[r2SCAN] Bi4As2Se3 in P-3m1: average volume per atom = 29.7 Å³/atom
[r2SCAN] BiRuO4 in P21/c: average volume per atom = 12.6 Å³/atom
[r2SCAN] Zr8O3N in P2/m: average volume per atom = 15.9 Å³/atom
[r2SCAN] Y4Ti3O12 in P-1: average volume per atom = 12.2 Å³/atom
[r2SCAN+U] Ba8Fe8O21 in P1: average volume per atom = 14.4 Å³/atom
[PBEsol] Sr7In3N2 in Cmmm: average volume per atom = 29.0 Å³/atom
[r2SCAN+rVV10] Mg2ZnTe3 in Imm2: average volume per atom = 31.6 Å³/atom
[r2SCAN] Hf3ZrN2 in Pm: average volume per atom = 15.5 Å³/atom
[r2SCAN+rVV10] In4SbTe3 in Pm-3m: average volume per atom = 29.0 Å³/atom
[r2SCAN] 4H-SiC: average volume per atom = 10.3 Å³/atom; vs experiment: SiC (24-layer polytype, R3m): volume 10.37 Å³/atom (diffraction)
[r2SCAN] MnCr2S4 in C2/m: average volume per atom = 17.4 Å³/atom; vs experiment: MnCr2S4 (Fd-3m): volume 18.45 Å³/atom (diffraction)
[r2SCAN] Sc2NS in R-3m: average volume per atom = 14.3 Å³/atom